Crystal  Symmetry  Theory  Result  measured
rock-salt BaS  -  r2SCAN+rVV10  lattice constant a 6.392 Å  a = 6.35 Å (rock salt, 298 K)
Gd4GaSbS9  Aea2  revPBE+D3  lattice constant a 13.436 Å; lattice constant b 13.710 Å; lattice constant c 13.820 Å  a = 13.573, b = 13.896, c = 14.098 Å (293 K, diffraction, on the paper's own axes)
rhombohedral CsGeCl₃  R3m  optB88-vdW  lattice constant a 7.572 Å; lattice constant c 9.391 Å  -
monoclinic MnPS₃  C2/m  OFR2  lattice constant a 5.992 Å; lattice constant b 10.402 Å; lattice constant c 6.920 Å; cell angle β 106.74 degrees  a = 6.083, b = 10.534, c = 6.801 Å (powder XRD refinement, on the paper's own axes)